At the r2SCAN level, FePt in Pm-3m, No. 221 (remark: not the ground state) shows a magnetic moment per atom of 1.8 Bohr magnetons per atom. As measured, FePt (P4/mmm) has a saturation moment per atom of 1.7 μB (magnetization).
At the MS-PBEl level, VCo5Ga6 in Immm (+3% biaxial strain in the (010) plane) shows a magnetic moment per atom of 0.4 Bohr magnetons per atom.
According to PBEsol, Fe3Si in Fm-3m, No. 225 has a magnetic moment per atom of 1.2 Bohr magnetons per atom. Experiment gives Fe3Si (Fm-3m) a saturation moment per atom of 1.2 μB (saturation magnetization).
At the rVV10 level, CoC4N2H4Cl2 in Cmmm, No. 65 shows a magnetic moment per atom of 0.1 Bohr magnetons per atom.
At the r2SCAN level, Hf2TiVO8 in Pmm2, No. 25 shows a magnetic moment per atom of 0.1 Bohr magnetons per atom.
According to PBEsol+SOC, AgMnAuAsTe4 in I-4 has a magnetic moment per atom of 0.5 Bohr magnetons per atom.
At the r2SCAN level, Co3Ni3Al5Ge in Cmm2, No. 35 shows a magnetic moment per atom of 0.2 Bohr magnetons per atom.
At the MS2 level, Ni3In in Pm-3m, No. 221 (+4.5% shear strain between [001] and [110]) shows a magnetic moment per atom of 0.3 Bohr magnetons per atom.
According to HSE06, Zr2Ti2Fe2As3 in Imm2, No. 44 has a magnetic moment per atom of 0.6 Bohr magnetons per atom.
According to r2SCAN, MnHg3S2Te2 in R-3m, No. 166 has a magnetic moment per atom of 0.6 Bohr magnetons per atom.
At the HSE06 level, ScIrFeB2 in I-4m2, No. 119 shows a magnetic moment per atom of 0.5 Bohr magnetons per atom.
At the AK13 level, Sr2FeCuO4 in C2/m, No. 12 (at 4.5 GPa) shows a magnetic moment per atom of 0.0 Bohr magnetons per atom.
At the r2SCAN level, Ti6Cd2C in Fm-3m, No. 225 shows a magnetic moment per atom of 0.4 Bohr magnetons per atom.
According to PBEsol, MnFeIr2Co2In2 in P-4m2 (P-4m2 order with 33% unlike pairs) has a magnetic moment per atom of 1.2 Bohr magnetons per atom.
According to PBEsol+SOC, LaNiO2 in P4/mmm (+2.4% uniaxial strain along [001]) has a magnetic moment per atom of 0.0 Bohr magnetons per atom.
According to PBEsol, Pd5Ni4 in Immm, No. 71 (+1% uniaxial strain along [100]) has a magnetic moment per atom of 0.5 Bohr magnetons per atom.
At the HSE06 level, Rb2MnCl6 in Fm-3m (spins parallel) shows a magnetic moment per atom of 0.3 Bohr magnetons per atom.
According to r2SCAN, LuCoGaO4 in Cm (at 3 GPa) has a magnetic moment per atom of 0.0 Bohr magnetons per atom.
According to WC, CdMoF6 in R-3, No. 148 (+0.8% biaxial strain in the (0001) plane) has a magnetic moment per atom of 0.2 Bohr magnetons per atom.
At the WC level, Ti4NbCo5 in P4/mmm, No. 123 shows a magnetic moment per atom of 0.2 Bohr magnetons per atom.
At the PBEsol level, RhCo2Ni in Pmm2, No. 25 (+1.5% biaxial strain in the (001) plane) shows a magnetic moment per atom of 1.2 Bohr magnetons per atom.
According to HSE06+D3(BJ), V3ReS6Se2 in Imm2, No. 44 has a magnetic moment per atom of 0.2 Bohr magnetons per atom.
At the optPBE-vdW level, Mo2PdNiSi2 in F-43m, No. 216 shows a magnetic moment per atom of 0.2 Bohr magnetons per atom.
According to LDA, BaSrRu2O6 in Imm2 has a magnetic moment per atom of 0.3 Bohr magnetons per atom.